Calculated properties

Q: What does r2SCAN give for Ti2Ir (I4/mmm)?
A: The resistivity at 300 K is 9 μΩ cm.

Q: What does PBEsol give for rhombohedral LaAlO3 (R-3c) (-0.8% uniaxial strain along [0001])?
A: The volume is 11 Å³ per atom.
As measured, unstrained LaAlO3 (R-3c) has a volume of 11.05 Å³/atom (diffraction).

Q: What does r2SCAN give for RbAs (Cmcm) (on the lattice of CsAs)?
A: The density of states within about 0.2 eV of the Fermi level is 0.408 states/eV per atom.

Q: What does LDA give for Ga4AlN2As3 (R3m) (+1% biaxial strain in the (0001) plane, other dimensions held)?
A: The density of states within about 0.2 eV of the Fermi level is 0.113 states/eV per atom, the energy relative to the unstrained cell is 2.230 meV/atom and the mean in-plane stress, positive in tension is 1.994 GPa.

Task: estimate the r2SCAN result for Ag2ScInS4 (I-4) (+1.2% shear strain between [001] and [100]).
Answer: computed smallest direct gap 2.009 eV

Task: estimate the HSE06 result for ordered Mg0.25Zn1.75Si (P-43m).
Answer: computed band gap 0.0 eV

Task: estimate the PET-OMAD-S (machine-learned potential) result for Li2O (P42/mnm) (+3% biaxial strain in the (001) plane).
Answer: energy relative to the unstrained cell 6.682 meV/atom and mean in-plane stress, positive in tension 3.647 GPa

Q: What does MACE-MPA-0 (machine-learned potential) give for AlB6N4P3 (R3m) (+3% biaxial strain in the (0001) plane, other dimensions held)?
A: The energy relative to the unstrained cell is 24.80 meV/atom and the mean in-plane stress, positive in tension is 13.79 GPa.

Task: estimate the LDA result for ordered Cd0.25Zn0.75S (Amm2) (+0.8% biaxial strain in the (001) plane).
Answer: energy relative to the unstrained cell 0.557 meV/atom and mean in-plane stress, positive in tension 0.646 GPa

Q: What does PET-OMat-S (machine-learned potential) give for Ir4Cu (I4/m)?
A: The bulk modulus is 284 GPa.

Task: estimate the r2SCAN result for Sr4O3 (P-43m) (on the lattice of Ba4O3).
Answer: computed smallest direct gap 0.539 eV

Task: estimate the r2SCAN-L result for Zn2Al (P-3m1) (remark: doubtful: the k-mesh, or the interpolation on it, may be too coarse).
Answer: density of states within about 0.2 eV of the Fermi level 0.227 states/eV per atom